{"compound": "monoclinic Pb2Sn3O8", "space_group": "C2/m", "system": "on the lattice of Ca2Sn3O8", "method": "DFT-HSE06", "calculated minimum vertical band gap [eV]": 3.341}
{"compound": "trigonal WInO4", "space_group": "P-3m1", "system": "-2% biaxial strain in the (10-10) plane", "method": "r2SCANh", "calculated minimum vertical band gap [eV]": 4.869}
{"compound": "Se", "space_group": "Pnnm", "method": "r2SCAN+D3(BJ)", "calculated minimum vertical band gap [eV]": 1.591, "experiment": "Se (P3221): smallest direct gap 1.95 eV (at an unstated temperature)"}
{"compound": "orthorhombic BaNiO2", "space_group": "Cmcm", "system": "+2.4% biaxial strain in the (100) plane, other dimensions held", "method": "r2SCAN50", "calculated minimum vertical band gap [eV]": 6.741}
{"compound": "monoclinic Hf2PtS2Se4", "space_group": "Cm", "system": "+2% uniaxial strain along [001], other dimensions held", "method": "evGW0@r2SCAN", "calculated minimum vertical band gap [eV]": 1.898}
{"compound": "monoclinic K4LiCuAsP", "space_group": "Cm", "method": "DFT-r2SCAN", "calculated minimum vertical band gap [eV]": 1.593}
{"compound": "monoclinic C5RuSe5", "space_group": "C2/c", "system": "at 4 GPa", "method": "M08-SO", "calculated minimum vertical band gap [eV]": 3.626}
{"compound": "monoclinic LaBi4ScO9", "space_group": "Cm", "method": "BEEF-vdW", "calculated minimum vertical band gap [eV]": 2.227}
{"compound": "triclinic Sn6H16O4P2", "space_group": "P-1", "method": "HSE06+D3", "calculated minimum vertical band gap [eV]": 3.716, "directionally averaged hole effective mass (harmonic mean) [m₀]": 1.349}
{"compound": "Cs6GaBAs4", "space_group": "C2", "method": "DFT-PBEsol", "calculated minimum vertical band gap [eV]": 1.458}
{"compound": "rhombohedral MgHg3Te4", "space_group": "R3m", "method": "r2SCAN0", "calculated minimum vertical band gap [eV]": 1.136}
{"compound": "triclinic C8H9NO", "space_group": "P-1", "method": "HSE06+D3", "calculated minimum vertical band gap [eV]": 4.587}
{"compound": "hexagonal SiSn", "space_group": "P63mc", "method": "DFT-HSE06", "calculated minimum vertical band gap [eV]": 0.733}
{"compound": "triclinic C16H14IN3S2", "space_group": "P1", "method": "r2SCAN+D3(BJ)", "calculated minimum vertical band gap [eV]": 3.099}
{"compound": "rhombohedral Be2Mg3Se2Te3", "space_group": "R3m", "method": "HSEsol", "calculated minimum vertical band gap [eV]": 2.177}
{"compound": "rhombohedral AgNCO", "space_group": "R3m", "system": "on the lattice of NaNCO", "method": "GW (G0W0@r2SCAN)", "calculated minimum vertical band gap [eV]": 3.893}